Simulation summary

C4H5N3O2 [P1, no. 1], at a pressure of 1 GPa by HSE06+D3 -> volume 9.0 Å^3/atom [measured: C4H5N3O2 (P1) at ambient pressure: volume = 9.69 Å³/atom (105 K, diffraction)]